Task: estimate the SevenNet-0 (machine-learned potential) result for trigonal InGaAl2N4 in P3m1, #156 (ε_biax = +1% in the (11-20) plane).
Answer: cell volume per atom 12.4 Å³ per atom

Experimentally, ZnS (15-layer polytype, R3m) at ambient pressure has a volume of 19.85 Å³/atom (diffraction).
Task: estimate the PET-MAD-S 1.6 (machine-learned potential) result for 15R-ZnS in R3m (at 9 GPa).
Answer: cell volume per atom 17.8 Å³ per atom

Task: estimate the PBE result for monoclinic Ti2MoMn in P2/m, #10.
Answer: cell volume per atom 14.6 Å³ per atom

Task: estimate the PET-MAD-S 1.6 (machine-learned potential) result for rhombohedral Ta2Nb2WC5 in R-3m, #166.
Answer: cell volume per atom 11.0 Å³ per atom

Q: What does MACE-MPA-0 (machine-learned potential) give for rhombohedral lutetium orthoaluminate (LuAlO3) in R32, #155?
A: The cell volume per atom is 11.1 Å³ per atom.

Task: estimate the LDA result for tetragonal Ag2AlGaTe4 in I-4, #82.
Answer: cell volume per atom 29.4 Å³ per atom

Q: What does r²SCAN give for tetragonal BaPb3Al2Bi2O12 in I4mm, #107?
A: The cell volume per atom is 13.3 Å³ per atom.

Q: What does PET-MAD-S 1.6 (machine-learned potential) give for rhombohedral Ti3V2N5 in R-3m, #166 (at 20 GPa)?
A: The cell volume per atom is 8.6 Å³ per atom.

Task: estimate the PBE result for tetragonal CoAgZn2 in P4/mmm, #123 (ε_biax = -1% in the (001) plane).
Answer: cell volume per atom 14.0 Å³ per atom

In the lab, AlSb (F-43m) shows a volume of 28.86 Å³/atom (diffraction).
Task: estimate the PBE+D3 result for wurtzite AlSb in P63mc.
Answer: cell volume per atom 29.8 Å³ per atom

Q: What does revTPSS give for hexagonal ZrRuAs?
A: The cell volume per atom is 16.2 Å³ per atom.

Q: What does MACE-MPA-0 (machine-learned potential) give for Ag2In in P63/mmc?
A: The cell volume per atom is 19.8 Å³ per atom.

Task: estimate the PBE result for monoclinic DyCr2C2 in C2/c, #15.
Answer: cell volume per atom 12.1 Å³ per atom

When CdS (P63mc) is measured, the volume is 25.12 Å³/atom (diffraction).
Task: estimate the PBE result for wurtzite cadmium(II) sulfide.
Answer: cell volume per atom 26.2 Å³ per atom

Task: estimate the PBE result for orthorhombic TiVO4 in Cmmm, #65 ([010] axis strained uniaxially by -2%).
Answer: cell volume per atom 10.2 Å³ per atom

Q: What does r²SCAN give for rhombohedral BiSbSe3 in R3m, #160 (at 8 GPa)?
A: The cell volume per atom is 23.9 Å³ per atom.